* BaAl2TiO6 [P4/mmm, #123]: HSE06 calculated band gap 1.27 eV
* β-Si3N4 [P6_3/m, #176], initial space group P63/m: WC calculated smallest direct gap 4.404 eV; vs experiment: Si3N4 (cubic spinel, Fd-3m): band gap 4.8 eV (powder, soft X-ray absorption and emission spectroscopy)
* GeSiO4 [C2221], +1% biaxial strain in the (001) plane: revPBE+D3 calculated band gap 3.97 eV
* CsH2PO4 [P2_1, #4], biaxially strained by -1.6% in the (001) plane: PBEsol lattice constant a 4.796 Å, lattice constant b 6.166 Å, lattice constant c 7.932 Å, density 3.365 g/cm³, mean distance to the nearest neighbour 1.449 Å, shortest distance from P to its first shell of neighbours 1.516 Å; vs experiment: CsH2PO4 (P21): a = 7.904, b = 6.316, c = 4.895 Å (on the paper's own axes); unstrained CsH2PO4 (P21/m): density 3.304 g/cm³ (298 K)
* NbAlBi [Cc, #9], same cell size and shape as NbGaBi: PBE mean distance to the nearest neighbour 2.818 Å, mean distance from the Al site to its 4 nearest neighbours 2.874 Å
* BaSrTi2O6 [Amm2], -1.2% biaxial strain in the (001) plane: PBEsol (remark: without LO-TO splitting) top optical phonon 754 cm-1
* InGaAlN3 [P3m1, #156]: SevenNet-l3i5 (machine-learned potential) volume 12.7 Å³/atom
* YScO3 [P6_3/mmc, #194], +0.8% strain applied along the [1-100] axis: PBE calculated band gap 3.21 eV; vs experiment: YScO3 (phase not stated): band gap 5.8 eV (film, co-sputtered on Ge)
* HfWN2 [P-6, #174]: TPSS (remark: doubtful: it includes the strain energy of another functional's geometry) energy of formation -1.04 eV/atom
* BaB6 [Pm-3m, #221], biaxially strained by +3% in the (111) plane, cell otherwise fixed: PET-OMat-S (machine-learned potential) energy relative to the unstrained cell 20.14 meV/atom, mean in-plane stress, positive in tension 9.255 GPa
* AuCuAl4 [I422], +2% uniaxial strain along [001]: EAM (force field) energy relative to the unstrained cell 0.945 meV/atom, uniaxial stress, positive in tension 0.883 GPa
* Zr3MoSi4 [Pm, #6]: MACE-MPA-0 (machine-learned potential) (remark: without LO-TO splitting) top optical phonon 366 cm-1
* TiNb3Ru4 [P4/mmm, #123], biaxially strained by -3.6% in the (001) plane, cell otherwise fixed: PBEsol density of states within about 0.2 eV of the Fermi level 1.067 states/eV per atom
* SiGe3 [P3m1, #156], biaxially strained by -1.5% in the (0001) plane: r²SCAN volume 21.5 Å³/atom
* zinc blende GaN, biaxially strained by +1.5% in the (001) plane, cell otherwise fixed: PBE mean distance to the nearest neighbour 1.989 Å, shortest distance from N to its first shell of neighbours 1.989 Å, longest distance from N to its first shell of neighbours 1.989 Å
* MgSn5O6 [P4mm, #99], biaxially strained by +1.5% in the (001) plane: r2SCAN+D3(BJ) lattice constant a 3.877 Å, lattice constant c 14.03 Å, density 5.620 g/cm³, mean distance to the nearest neighbour 2.170 Å, shortest distance from Mg to its first shell of neighbours 1.980 Å, longest distance from Mg to its first shell of neighbours 1.980 Å
* CeCdCuO4 [I4mm, #107], +0.5% strain applied along the [110] axis: PBEsol volume 12.4 Å³/atom
* AlN [Pa-3, #205]: MACE-MPA-0 (machine-learned potential) energy relative to the wurtzite structure 371.7 meV/atom
* LiAlNb2O6 [Pmm2, #25], under 8 GPa: r²SCAN lattice constant a 2.922 Å, lattice constant b 9.369 Å, lattice constant c 3.949 Å, density 4.850 g/cm³, mean distance to the nearest neighbour 1.839 Å, shortest distance from Li to its first shell of neighbours 2.152 Å
* TaGe [P6_3/mmc, #194]: PBE density 9.474 g/cm³, mean distance to the nearest neighbour 2.556 Å, lattice constant a 4.480 Å, lattice constant c 5.113 Å, mean distance from the Ta site to its 4 nearest neighbours 2.572 Å
* CdSnO2 [P4mm]: LDA (remark: doubtful: it relaxed to a cell whose proportions differ from the given one's by over 8%) elastic constant C11 43.48 GPa, elastic constant C12 83.58 GPa, elastic constant C13 27.36 GPa, elastic constant C33 32.28 GPa, elastic constant C44 -21.98 GPa
* MoTe2, sheet: r²SCAN ionization energy 5.06 eV
* IrNbS4, sheet: HSE06 calculated smallest direct gap 1.335 eV
* BaSrRu2O6 [Amm2, #38]: PBEsol volume 12.4 Å³/atom
* LiAuGa2 [Fm-3m, #225]: LDA lowest optical phonon at the zone centre (negative if imaginary) 125.1 cm⁻¹
* Pt7NiGe4Si4 [Pm], +1.5% biaxial strain in the (001) plane, other dimensions held: SevenNet-l3i5 (machine-learned potential) energy relative to the unstrained cell 6.512 meV/atom, mean in-plane stress, positive in tension 4.207 GPa
* Ga2PSb [P-4m2, #115], same cell size and shape as In2PSb: SevenNet-0 (machine-learned potential) shear modulus (Hill average) 13.86 GPa, Young's modulus (Hill average) 27.24 GPa, elastic constant C11 28.51 GPa, elastic constant C12 1.08 GPa, elastic constant C13 -0.45 GPa, elastic constant C33 22.38 GPa
* CaV2As2 [P-3m1, #164], biaxially strained by -0.75% in the (0001) plane: SevenNet-0 (machine-learned potential) volume 19.3 Å³/atom
* GaAl3P3As [R3m, #160], +1.2% strain applied along the [0001] axis: LDA lattice constant a 3.866 Å, lattice constant c 38.45 Å, density 3.188 g/cm³, mean distance to the nearest neighbour 2.370 Å, shortest distance from Al to its first shell of neighbours 2.367 Å, longest distance from Al to its first shell of neighbours 2.454 Å
* Ho2CoGa3 [P6_3/mmc, #194]: PBE lattice constant a 5.471 Å, lattice constant c 8.397 Å
* 2H-WSe2 [P6_3/mmc, #194], biaxially strained by +1.5% in the (0001) plane: PBE+D3(BJ) volume 20.4 Å³/atom; vs experiment: unstrained WSe2 (P63/mmc): volume 20.15 Å³/atom (diffraction)
* Mg2CdZnSe4 [C2/m]: PBE (remark: doubtful) mean electron mass 0.26 m_e